Calculated properties

formula, space group, case, theory, remark, result, lab value
Mg2N2Zn, "C2/m, No. 12", -, MACE-MPA-0 (machine-learned potential), doubtful: it relaxed to a cell whose proportions differ from the given one's by over 8%; without LO-TO splitting, maximum zone-center phonon frequency (no LO-TO splitting) 574 cm^-1, -
Ag3AuIn2Ni6, "P3m1, No. 156", "neutral vacancy on the silver sublattice (V_Ag) (site 2 of 3), relative to the pure elements, supercell of 36 atoms", GGA-PBEsol, -, formation energy 1.4 eV, -
GeI6Mn2, "P-31m, No. 162", "neutral vacancy on the manganese sublattice (V_Mn), simulation box of 27 atoms", r²SCAN, not the ground state, calculated largest gap near E_F 2.054 eV; calculated highest occupied to lowest unoccupied eigenvalue gap 0.000 eV, -
InY2Zn(110) surface, "P4/mmm, No. 123", 7.6 Å thick, HSE, doubtful: it includes the strain energy of another functional's geometry, surface formation energy 1.1 J/m², -
Au3La3Y2(001) surface, "Immm, No. 71", 10.9 Å thick, r²SCAN, -, surface formation energy 1.3 J/m², -
Ru3Ta(0001) surface, "P63/mmc, No. 194", 6.5 Å thick, HSE, doubtful: it includes the strain energy of another functional's geometry, surface formation energy 2.6 J/m², -
GeSi11, "P31m, No. 157", -, HSE, -, calculated largest gap near E_F 1.112 eV; calculated highest occupied to lowest unoccupied eigenvalue gap 1.112 eV, -
NaO3(010) surface, "Imm2, No. 44", 10.8 Å thick, HSE, doubtful: it includes the strain energy of another functional's geometry, surface formation energy 0.5 J/m², -
stannite-type Cu2HgSiTe4, -, "niobium incorporated on the copper sublattice (Nb_Cu), 1 out of 8", GGA-PBEsol, "doubtful: the moment doesn't fit the electron count, so bands are partly filled on this k-mesh", total magnetization of the cell 0.593 μB; largest local magnetic moment (spin contribution) 0.454 μB, -
ZrTiAs2Se2, Imm2, -, GGA-PBEsol, -, electronic density of states near the Fermi level (within about 0.4 eV) 0.210 states/eV per atom, -
InO3Rh perovskite(100) surface, -, 8.1 Å thick, MACE-MPA-0+D3(BJ) (machine-learned potential), -, surface formation energy 1.5 J/m², -
α-CsO4Re, "I41/amd, No. 141", -, WC, doubtful: it includes the strain energy of another functional's geometry, formation energy per atom -1.9 eV per atom, CsO4Re (Pnma): formation enthalpy -1104 kJ/mol (evaluated thermochemical data)
CoCuNi, "P4mm, No. 99", "neutral cobalt-on-nickel antisite defect (Co_Ni) (next to 4 Cu and 8 Ni), relative to the pure elements, supercell of 54 atoms", r²SCAN, -, formation energy 0.0 eV, -
Mg2RhSi, "P63/mmc, No. 194", "neutral vacancy on the rhodium sublattice (V_Rh), simulation box of 32 atoms", r2SCAN+D3(BJ)-ATM, -, electronic density of states near the Fermi level (within about 0.4 eV) 0.210 states/eV per atom, -
TaV2Ru, F-43m, "(110) surface, 8.6 Å film", HSE, doubtful: it includes the strain energy of another functional's geometry, surface formation energy 3.0 J/m², -
Br5In2K3, "I4/mmm, No. 139", "neutral indium-on-potassium antisite defect (In_K) (site 1 of 2), simulation box of 30 atoms", HSE, -, calculated largest gap near E_F 2.367 eV; calculated highest occupied to lowest unoccupied eigenvalue gap 2.367 eV, -
AuInO4Ra2, "P4/mmm, No. 123", "lead incorporated on the gold sublattice (Pb_Au), 1 out of 4", GGA-PBEsol, doubtful, total magnetization of the cell 0.333 μB; largest local magnetic moment (spin contribution) 0.065 μB, -
CuMg4Zn(100) surface, "I422, No. 97", 13.1 Å thick, HSE, -, calculated VBM–CBM gap 0.0 eV, -
Al3SnSr2, "R-3m, No. 166", "sodium incorporated on the strontium sublattice (Na_Sr), 1 out of 8", r²SCAN, -, "lattice parameter along the a axis 5.779 angstrom; lattice parameter c 15.21 angstrom; doped-site bond distance d_avg, averaged over the 16 nearest neighbours 3.500 angstrom; ΔV_atom/V_atom -1.136 %", -
BiCdGaTe, "Cm, No. 8", -, DFT-LDA, -, calculated VBM–CBM gap 0.0 eV, -
AlCu2Ti, "Fm-3m, No. 225", "gallium incorporated on the titanium sublattice (Ga_Ti), 12.5% Ga doping", DFT-LDA, -, electronic density of states near the Fermi level (within about 0.4 eV) 0.409 states/eV per atom, -
Au3Y(001) surface, "Pmmn, No. 59", 5.1 Å thick, PET-OMAD-S (machine-learned potential), -, surface formation energy 0.9 J/m², -
Al2AsGa2P3, "P1, No. 1", "neutral phosphorus-on-arsenic antisite defect (P_As) (next to 2 Al and 2 Ga), simulation box of 32 atoms", MN12-SX, -, calculated largest gap near E_F 2.103 eV; calculated highest occupied to lowest unoccupied eigenvalue gap 2.103 eV, -
Bi2CaS4, -, 2D sheet, GGA-PBEsol, -, ionization energy 6.5 eV, -
FO4Rb3(100) surface, "I4/mmm, No. 139", 6.1 Å thick, HSE, -, calculated VBM–CBM gap 0.0 eV, -
AsGeLa4S2, "P2/m, No. 10", "neutral germanium-on-arsenic antisite defect (Ge_As), relative to the pure elements, supercell of 32 atoms", SevenNet-0 (machine-learned potential), -, formation energy 1.5 eV, -
NiF5, C2/c, -, rev-vdW-DF2, -, mass per unit volume 3.785 g/cc; ⟨d_NN⟩ 1.783 angstrom; lattice parameter along the a axis 9.041 angstrom; lattice parameter b 4.675 angstrom; lattice parameter c 6.697 angstrom; angle between the a and c axes of the conventional cell 107.7 °, -
Al2CGa(10-10) surface, "P63/mmc, No. 194", 7.9 Å thick, HSE, -, electronic density of states near the Fermi level (within about 0.2 eV) 0.071 states/eV per atom, -
MgPSe3, "R-3, No. 148", "2D sheet, 1 layer thick", r2SCAN+D3(BJ), doubtful: two programs disagree under rVV10, electron effective mass m* 0.42 mₑ, -
Y2Cu4AlGe3, C222, "Sn substituting for Ge (5-fold site), 1 in 9", r²SCAN, -, substitutional energy 0.6 eV, -
CaCo2Si2N, I4/mmm, "B substituting for N, 1 in 5", PBEsol+DMFT, -, maximum PM-phase persistent d-shell moment 0.111 μB; largest instantaneous d-shell moment m_inst 1.341 μB, -
SeZn(100) surface, "Pmmn, No. 59", 6.0 Å thick, HSE, -, ⟨d_NN⟩ 2.422 angstrom; slab thickness between the outermost nuclei 4.321 angstrom; smallest interatomic separation 2.395 angstrom, -